Computed values

Crystal; Symmetry; Case; Theory; Remark; Result; experiment
(112) D022-scandium trialuminide surface; I4/mmm, tetragonal; -; r²SCAN+rVV10; -; work function Φ 3.76 eV; -
(100) Mg26NiO27 surface; Fm-3m, cubic; -; r²SCAN; -; VBM depth below vacuum 4.60 eV; -
indium(III) phosphide; -; point defect Cu_i; the study of a defect (r²SCAN, against HSE06's band edges); -; energy of formation of the defect with the Fermi energy at the gap centre, in the growth limit that favours it 0.95 eV; -
Heusler ScAu2In; -; -; r²SCAN; -; "mass density 12.02 g/cm^3; energy above the lowest-energy combination of other phases 17 meV/atom; cohesive energy Ec 4.00 eV atom⁻¹; N(EF) 0.43 per eV per atom"; -
YCu26; Fm-3m, cubic; -; r²SCAN, harmonic; -; "r2SCAN wavenumber of the lowest Γ-point optical phonon (negative when imaginary) 68 cm⁻¹; frequency of the top phonon branch at Γ at the r2SCAN level, ignoring LO-TO splitting 252 cm⁻¹; minimum r2SCAN phonon frequency at cell-doubling zone-boundary points (negative if imaginary) 49 cm⁻¹; largest-magnitude imaginary frequency in the r2SCAN phonon spectrum (shown as negative, 0 if none) 0 cm⁻¹; highest r2SCAN phonon frequency 280 cm⁻¹; average phonon frequency ⟨ω⟩ calculated with r2SCAN 160 cm⁻¹"; -
(111) B2 ScAu surface; -; -; r²SCAN; -; γ_surf 1.33 J/m2; -
Ga27As26P; F-43m, cubic; -; r²SCAN; -; cell volume per atom 22.6 A^3/atom; -
Mo2OsB2; Pnnm, orthorhombic; -; r²SCAN+rVV10; -; cell volume per atom 11.0 A^3/atom; -
Mg26CrO27; I4/mmm; -; r²SCAN; the magnetic order is undecided; net spin moment 0.07 μB per atom; -
thallium(I) orthoborate; P63/m, hexagonal; -; r²SCAN; -; cell volume per atom 20.1 A^3/atom; volume = 20.09 Å³/atom (diffraction)
YGaCl; P-3m1, trigonal; -; r²SCAN+rVV10; -; "mass density 4.50 g/cm^3; energy above the lowest-energy combination of other phases -6 meV/atom; cohesive energy Ec 4.53 eV atom⁻¹; N(EF) 0.16 per eV per atom"; -
(331) HfCu2Zn surface; Fm-3m, cubic; -; r²SCAN+rVV10; -; work function Φ 4.53 eV; -
Si31Bi; I-43m, cubic; -; r²SCAN; -; "mass density 2.72 g/cm^3; energy above the lowest-energy combination of other phases 54 meV/atom; cohesive energy Ec 4.54 eV atom⁻¹; N(EF) 0.15 per eV per atom"; -
Y2AsSe; P4/mmm, tetragonal; -; r²SCAN+rVV10; -; formation energy per atom -2.00 eV atom⁻¹; -
LaSiBr; P-3m1, trigonal; -; r²SCAN+rVV10; -; "sliding energy barrier 1.27 meV/Å²; sliding energy barrier (higher value if there are two interlayer gaps) 1.27 meV/Å²"; -
(111) HfSi31 surface; I-43m, cubic; -; r²SCAN; may be polar; γ_surf 1.51 J/m2; -